Computed values

formula & space group & system & method & remark & result & observed \\
\hline
ZnSnS$_{2}$ & P4mm & - & rev-vdW-DF2 & - & formation energy -0.41 eV/atom & - \\
IrAgCuIn & Pmmm & - & GGA-PBEsol & - & calculated band gap 0.00 eV & - \\
Ca$_{2}$TiRuO$_{6}$ & P4/mmm & - & MACE-MPA-0 (machine-learned potential) & - & formation energy -2.54 eV/atom & - \\
orthorhombic strontium zirconate & Pnma & - & MACE-MPA-0 (machine-learned potential) & - & shear modulus (Hill average) 81.55 GPa; Young's modulus (Hill average) 206.7 GPa; Poisson's ratio (Hill average) 0.268; longitudinal speed of sound in a polycrystal 6.999 km/s; transverse speed of sound in a polycrystal 3.943 km/s; elastic Debye temperature 537.3 K & Young's modulus = 170 GPa (perovskite), Poisson's ratio = 0.25 \\
vanadium disilicide (VSi$_{2}$) & P6$_{4}$22 & lattice parameters set to NbSi$_{2}$ values & GGA-PBEsol & - & density of states within about 0.2 eV of the Fermi level 0.627 states/eV per atom & - \\
Hf$_{4}$Zr$_{2}$C$_{3}$N$_{3}$ & Cm & (010) in-plane biaxial strain of -2.4% & MACE-MPA-0 (machine-learned potential) & - & energy relative to the unstrained cell 25.76 meV/atom; mean in-plane stress, positive in tension -14.56 GPa & - \\
ordered In$_{0.5}$Ga$_{0.5}$As & P3m1 & - & r2SCAN meta-GGA & - & lattice constant a 4.150 Å; lattice constant c 13.73 Å; density 5.421 g/cm³; mean distance to the nearest neighbour 2.519 Å; shortest distance from In to its first shell of neighbours 2.590 Å; longest distance from In to its first shell of neighbours 2.648 Å & - \\
VNi$_{3}$N & Pm-3m & - & revPBE & doubtful: it includes the strain energy of another functional's geometry & formation energy 0.07 eV/atom & - \\
cubic calcium titanate & Pm-3m & - & GGA-PBE & - & volume 11.7 Å³/atom & CaTiO3 (Pnma): volume = 11.17 Å³/atom (298 K, diffraction) \\
BaPbSn$_{2}$O$_{6}$ & Amm2 & - & PET-OMAD-S+D3(BJ) (machine-learned potential) & without LO-TO splitting & highest zone-center phonon 705 cm-1 & - \\
ordered Hf$_{0.5}$Ti$_{0.5}$N & P-6m2 & - & CHGNet 0.3.0 (machine-learned potential) & - & volume 11.0 Å³/atom & - \\
TaTi$_{4}$C$_{5}$ & I4/mmm & under biaxial strain of +1.6% in the (100) plane, other dimensions fixed & PET-MAD-S 1.6 (machine-learned potential) & - & energy relative to the unstrained cell 9.595 meV/atom; mean in-plane stress, positive in tension 8.992 GPa & - \\
ordered HgSe$_{0.4}$Te$_{0.6}$ & I-4m2 & - & GGA-PBE & - & density 7.434 g/cm³; mean distance to the nearest neighbour 2.797 Å; lattice constant a 4.623 Å; lattice constant c 32.27 Å; mean distance from the Hg site to its 4 nearest neighbours 2.820 Å & - \\
Li$_{2}$FeO$_{3}$ & Cmc2$_{1}$ & (100) in-plane biaxial strain of -2% & r2SCAN meta-GGA & - & magnetic moment 0.00 μB/atom & - \\
TlNiO2 & P63/mmc & - & PBE+U & - & magnetic moment 0.33 μB/atom & - \\
ordered In$_{0.4}$Ga$_{0.6}$Sb & R3m & - & r2SCAN meta-GGA & - & density 5.537 g/cm³; mean distance to the nearest neighbour 2.702 Å; lattice constant a 4.458 Å; lattice constant c 54.76 Å; mean distance from the Sb site to its 4 nearest neighbours 2.734 Å & - \\
GeSSe & Cc & - & GGA-PBE & - & formation energy -0.29 eV/atom & - \\
SrNbPS$_{6}$ & P312 & - & RPBE & doubtful: it includes the strain energy of another functional's geometry & formation energy -0.64 eV/atom & - \\
tin monoxide (SnO) & Pmn2$_{1}$ & ε_[001] = +1%, uniaxial & PET-OMat-S+D3(BJ) (machine-learned potential) & - & volume 18.2 Å³/atom & unstrained SnO (P4/nmm): volume = 17.48 Å³/atom (diffraction) \\
Ta3NbTi2C6 & C2 & at 5 GPa & GGA-PBEsol & - & density of states within about 0.4 eV of the Fermi level 0.310 states/eV per atom & - \\
ordered Ga$_{0.75}$Al$_{0.25}$As$_{0.75}$Sb$_{0.25}$ & Cm & ε_[001] = -0.8%, uniaxial & DFT-LDA & doubtful: the gap is so narrow that the bands may be inverted & hole mass (harmonic mean over directions) 0.069 m_e & - \\
ReSnTe$_{4}$ & P3m1 & - & rev-vdW-DF2 & - & lattice constant a 3.972 Å; lattice constant c 12.45 Å; density 7.960 g/cm³; mean distance to the nearest neighbour 2.840 Å & - \\
cobalt monogermanide (CoGe) & Pnma & - & GGA-PBE & - & density of states within about 0.2 eV of the Fermi level 0.814 states/eV per atom & - \\
CuAu-ordered Al$_{0.5}$Ga$_{0.5}$As & - & - & HSE06 hybrid DFT & - & calculated band gap 1.70 eV & - \\
Sn3Pb2Si & P3m1 & - & GGA-PBE & - & density of states within about 0.2 eV of the Fermi level 0.158 states/eV per atom & - \\
LaAg$_{5}$ & P6/mmm & - & MACE-MPA-0 (machine-learned potential) & - & lowest optical phonon at the zone centre (negative if imaginary) 24.48 cm⁻¹ & - \\
BaSeS & Cc & - & GGA-PBEsol & - & lattice constant a 9.330 Å; lattice constant b 4.828 Å; lattice constant c 9.156 Å; density 4.494 g/cm³; mean distance to the nearest neighbour 2.582 Å; β of the conventional cell 117.1 ° & - \\
Mg4As2O9 & P-3 & at 6 GPa & HSE03 & - & calculated smallest direct gap 2.996 eV & - \\
AgCd$_{2}$OH$_{3}$ & P4/mmm & - & GGA-PBEsol & - & density 6.401 g/cm³; mean distance to the nearest neighbour 2.249 Å; lattice constant a 4.498 Å; lattice constant c 4.510 Å; mean distance from the Cd site to its 4 nearest neighbours 2.249 Å & - \\
Zr$_{2}$HfC$_{3}$ & P-3m1 & - & MACE-MPA-0 (machine-learned potential) & - & volume 13.0 Å³/atom & - \\
RbCdSb & P4/nmm & (001) in-plane biaxial strain of +2.4% & GGA-PBEsol & - & mean in-plane stress, positive in tension 1.027 GPa & - \\
SrCaTi2O6 & I-42m & - & AM05 & - & mean electronic relative permittivity 6.435; long-wavelength refractive index (mean over directions) 2.537; birefringence (extraordinary less ordinary index) 0.014 & - \\